First-principles data

compound & space group & case & method & result & measured \\
\hline
TaRh$_{5}$ & Cmmm, #65 & +0.5% (010) biaxial strain & HSE06 hybrid DFT & average volume per atom 14.1 Å3/atom & - \\
Mg$_{3}$BN$_{3}$ & P4/mmm, #123 & - & HSE06 hybrid DFT & average volume per atom 10.6 Å3/atom & Mg3BN3 (P63/mmc): volume 12.46 Å³/atom (diffraction) \\
Zr2AgNi3In2 & P-4m2 & - & DFT-LDA & average DOS within approximately ±0.2 eV of the Fermi level 0.675 states/eV per atom & - \\
Pd$_{4}$AuCuSn$_{4}$ & Pm, #6 & - & PET-OMat-S (machine-learned potential) & frequency of the lowest Γ-point optical mode (negative values denote imaginary frequencies) 22.12 cm-1 & - \\
In$_{2}$Al$_{2}$AsSb$_{3}$ & Fmm2, #42 & - & r²SCANh & average volume per atom 29.8 Å3/atom & - \\
scheelite-type LuVO$_{4}$ & I4$_{1}$/a, #88 & -3.6% (110) biaxial strain & DFT-LDA & calculated band gap 2.23 eV & unstrained LuVO4 (I41/amd): band gap 3.8 eV (single crystal) \\
PtP & R-3m & - & HSE12 & average DOS within approximately ±0.2 eV of the Fermi level 0.381 states/eV per atom; ⟨v$_{F}$⟩ 8.271 10⁵ m/s & - \\
PdNb$_{2}$Se$_{6}$ & C2/m, #12 & - & DFT-LDA & average DOS within approximately ±0.2 eV of the Fermi level 0.545 states/eV per atom & - \\
Zr$_{4}$RuPd & P4/mmm, #123 & - & PET-OMat-S (machine-learned potential) & arithmetic mean of the Voigt and Reuss shear moduli 47.82 GPa; VRH Young's modulus 127.2 GPa; stiffness matrix element C11 215.0 GPa; stiffness matrix element C12 82.59 GPa; stiffness matrix element C13 98.22 GPa; stiffness matrix element C33 145.0 GPa & - \\
NaAu$_{3}$ZrTe$_{4}$ & P$\bar{4}$2m, #111 & -2.4% (100) biaxial strain & DFT (PBEsol) & strain energy per atom 7.229 meV per atom; mean in-plane stress (negative in compression) -1.630 GPa & - \\
Pb$_{2}$Hg$_{3}$S$_{4}$Se & R3m, #160 & - & r2SCAN meta-GGA & average volume per atom 30.3 Å3/atom & - \\
BaCa$_{2}$CdSi$_{2}$O$_{8}$ & P$\bar{3}$m1, #164 & cell parameters taken from BaCa$_{2}$MgSi$_{2}$O$_{8}$ & r2SCAN meta-GGA & mean nearest-neighbor separation 1.799 angstrom; average of the 6 shortest interatomic distances from the Cd site 2.143 angstrom & - \\